LAK gives tetragonal NaLiMoO₄ (I4̄) an average electron effective mass of 2.18 m0.

WC gives monoclinic Sn₂HgC₃N₆ (C2/m) an average electron effective mass of 0.54 m0.

DFT-LDA gives monoclinic C₈H₂Cl₄O₄ (C2/m) (under 1.5 GPa) (remark: doubtful) an average electron effective mass of 2.16 m0.

r2SCAN+D4+SOC gives monoclinic C₂Sb₂O₆S₂ (C2/c) (under 6 GPa) an average electron effective mass of 0.89 m0.

r2SCAN+D3(BJ) predicts that monoclinic Ag₂CdSiS₂Se₂ (C2) (under uniaxial strain of +0.8% in the [010] direction) has an average electron effective mass of 0.17 m0.

GGA-PBEsol gives orthorhombic KMg₂F₅ (Immm) (using the KCd₂F₅ cell parameters) an average electron effective mass of 0.51 m0.

mBJ predicts that orthorhombic ScHfNO₂ (I2₁2₁2₁) (+1% (001) biaxial strain) has an average electron effective mass of 0.89 m0.

r2SCAN+D3(BJ) predicts that cubic Ne (Fm3̄m) has an average electron effective mass of 0.76 m0. When Ne (solid, Fm-3m) is measured, the electron mass is 0.5 m_e (from Wannier series of CH3I impurity, impurity exciton spectra).

r2SCAN+D4 predicts that orthorhombic CO₂ (Pbcn) (under 1 GPa) has an average electron effective mass of 0.71 m0.

HLE17 predicts that rhombohedral COTe (R3m) (remark: doubtful) has an average electron effective mass of 1.90 m0.

rVV10 predicts that triclinic C₁₈H₁₂N₄ (P1̄) (remark: doubtful) has an average electron effective mass of 1.36 m0.

rSCAN predicts that MgHgZn3S5 (Imm2) has an average electron effective mass of 0.20 m0.

r²SCAN predicts that post-perovskite MgSiO₃ has an average electron effective mass of 0.39 m0.

GGA-PBEsol gives orthorhombic Al₄CO₄ (Cmc2₁) an average electron effective mass of 0.38 m0.

PBEsol+D3(BJ) gives Ag3AuO6 (P1) an average electron effective mass of 0.91 m0.

r2SCAN+D3(BJ) gives monoclinic C₂₀H₁₄S₂ (P2₁/c) (under 1 GPa) an average electron effective mass of 1.77 m0.

HSE predicts that tetragonal Cu₃NbTe₄ (I4̄2m) (remark: doubtful) has an average electron effective mass of 0.38 m0.

GGA-PBEsol predicts that Ca2TiO4 (P4122) (+1.5% uniaxial strain along [001], other dimensions held) has an average electron effective mass of 1.36 m0.

HSE06+D3 predicts that CSe (Pnma) (remark: doubtful) has an average electron effective mass of 1.37 m0.

r²SCAN gives Ga3Al5PAs7 (Pm) (+1.6% uniaxial strain along [001], other dimensions held) (remark: doubtful) an average electron effective mass of 0.15 m0.

LAK gives rhombohedral Sc₆WO₁₂ (R3̄) (remark: doubtful) an average electron effective mass of 4.86 m0.

HSE gives α-quartz GeO₂ (P3₁21) (under uniaxial strain of -3% in the [0001] direction, other dimensions fixed) an average electron effective mass of 0.41 m0.

rVV10 predicts that monoclinic C₅H₄Br₂OS₂ (C2/c) (under 4 GPa) has an average electron effective mass of 0.84 m0.

GGA-PBEsol predicts that orthorhombic Bi₂S₃ (Pccn) has an average electron effective mass of 0.63 m0. In experiments on Bi2S3 (Pnma), the electron mass is 0.76 m_e (polycrystal, 3.4e+19 carriers per cm³, 295 K).

r²SCAN predicts that triclinic Au₂HPSe₄ (P1) (remark: doubtful) has an average electron effective mass of 0.99 m0.

r²SCAN predicts that tetragonal Cs₂SF₂Br₄ (I4/mmm) has an average electron effective mass of 0.67 m0.

HSE gives BaCa5O6 (C2/m) (remark: doubtful) an average electron effective mass of 0.54 m0.

r²SCAN gives Cd3GeS3Te (Amm2) (-3% biaxial strain in the (001) plane) an average electron effective mass of 0.38 m0.

r²SCAN predicts that Sr2HfPtO6 (C2/m) (at 5 GPa) (remark: doubtful) has an average electron effective mass of 0.48 m0.

LDA+U predicts that trigonal BaAl₂Ti₂O₈ (P3̄) (remark: doubtful) has an average electron effective mass of 0.67 m0.

GGA-PBEsol gives Zn3STe2 (Imm2) an average electron effective mass of 0.11 m0.

r2SCAN+D3(BJ) predicts that orthorhombic Sc₂S₃ (Fddd) (-1.2% (001) biaxial strain) (remark: doubtful) has an average electron effective mass of 0.44 m0.